Computed values

r²SCAN gives HfMnSi [Pnma] an E_form of -0.72 eV/atom.
r2SCAN+U gives Fe2Ca2O5 [P-3m1] an E_form of -2.38 eV/atom. When Fe2Ca2O5 (Pnma) is measured, the formation enthalpy is -2130.1 kJ/mol (298 K).
r2SCAN+rVV10 predicts that SiAs2Te4 [R-3m] has an E_form of 0.07 eV/atom.
r²SCAN gives MoO3 [I41/a] an E_form of -2.00 eV/atom. Measurements on MoO3 (Pnma) find a formation enthalpy of -755 kJ/mol (298 K).
r2SCAN+rVV10 gives Ta3P [I-42m] an E_form of -0.65 eV/atom.
r²SCAN gives Bi2Ag37 [P-3] an E_form of 0.02 eV/atom.
r2SCAN+rVV10 predicts that Hf2CsTe3Se [P21/m] has an E_form of -1.19 eV/atom.
r2SCAN+rVV10 predicts that Ca2Cs7H11 [I4/mmm] has an E_form of -0.42 eV/atom.
r2SCANh predicts that Ta2Sr7O12 [P2/c] has an E_form of -3.19 eV/atom.
optB86b-vdW predicts that Ge2S3 [R-3] has an E_form of -0.30 eV/atom.
r2SCAN+U predicts that Ni3TeO6 [R3] has an E_form of -1.26 eV/atom. In the lab, Ni3TeO6 (R3) shows a formation enthalpy of -1265 kJ/mol (powder, 298 K, transpiration vapour pressure).
HSE gives AlPdBaNaS4 [I-4] an E_form of -1.35 eV/atom.